r2SCAN+rVV10 predicts that Au1 Cs1 Sn15 Te15 (P1) has a volume per atom of 32 A^3/atom. HSE06 predicts that O5 Ta2 (C2/m) has a volume per atom of 18 A^3/atom. Measurements on O5 Ta2 (Pmmm) find a volume of 12.73 Å³/atom (diffraction). r2SCAN+U+rVV10 predicts that MoSiO5 (P4/n) has a modulus of rigidity of 59 GPa and an E-modulus of 131 GPa. HSE06 predicts that CrVO4-type InPO4 has a computed smallest direct band-gap energy E_g,dir of 4.84 eV and a computed SOC-corrected band gap of 4.54 eV. Experimentally, InPO4 (Cmcm) has a band gap of 4.5 eV (orthorhombic). r2SCAN gives Au1 B8 Fe8 (Pmmn) a volume per atom of 9 A^3/atom. r2SCAN predicts that cubic PbTiO3 (Pm-3m) has a calculated density of 8.26 g/cm3 and an atomisation energy per atom of 5.72 eV atom⁻¹. Measurements on PbTiO3 (macedonite, tetragonal perovskite, P4mm) find a density of 7.82 g/cm³. r2SCAN+rVV10 predicts that Ba1 Ga2 Mg2 N4 (P4/m) has a net magnetic moment μ of 0.0 μ_B/atom. HSE06+D3 gives O3 Sb1 Sc1 (Pnma) a volume per atom of 13 A^3/atom. r2SCAN+rVV10 gives ordered Cd0.5Zn0.5Te0.5Se0.5 (R3m) a net magnetic moment μ of 0.0 μ_B/atom. r2SCAN predicts that LiGaSn (P63mc) has a volume per atom of 21 A^3/atom. r2SCAN+D4 gives GaGeH3CO3 (P-1) a modulus of rigidity of 10 GPa and an E-modulus of 25 GPa. r2SCAN predicts that Nb4 O1(3 0 1) surface (I4/mmm) has an E_vac − E_F of 3.8 eV. r2SCAN+U predicts that Au1 Co7 Mo8 O48 Sr16 (P-1) (remark: the magnetic order is undecided) has a net magnetic moment μ of 0.1 μ_B/atom. r2SCAN gives F6 O1 Pb2 Ti1 (P1) a modulus of rigidity of 20 GPa and an E-modulus of 51 GPa. r2SCAN gives the (0001) surface of Sn3BN3 (P63/m) a surface energy per unit area of 0.5 J m⁻². r2SCAN gives HfZrN2IBr (P21/m) a calculated density of 6.70 g/cm3, an E_compound − E_competing phases of 24 meV atom⁻¹ and an atomisation energy per atom of 5.80 eV atom⁻¹. r2SCAN gives ordered Ge0.25Si0.75C (I-42m) a computed smallest direct band-gap energy E_g,dir of 1.89 eV. r2SCAN gives AlSi3C3N (Pmn21) a net magnetic moment μ of 0.0 μ_B/atom. HSE06, with the vacuum from r2SCAN gives O7 Ra2 Sr1 Ti2(0 0 1) surface (I4/mmm) a HSE06 ionization potential of the most stable surface of 3.63 eV and an EA (HSE06) of 0.20 eV. r2SCAN predicts that B2 RhAl has a net magnetic moment μ of 0.0 μ_B/atom. r2SCAN+D4 predicts that Li3Cu(C5H4O3N2)(C6H4O3N)2(C7H4O3)·4H2O (P1) (remark: the magnetic order is undecided) has a net magnetic moment μ of 0.0 μ_B/atom. r2SCAN+rVV10 predicts that Al1 Cu1 F6 K2 (I4/mmm) has a net magnetic moment μ of 0.0 μ_B/atom. r2SCAN predicts that VFe5CoPd (P4/mmm) has a computed bandgap energy of 0.0 eV. DD-r2SCANH with spin-orbit coupling predicts that Ag1 La2 O2 P1 (P63/mmc) has a computed bandgap energy of 1.0 eV.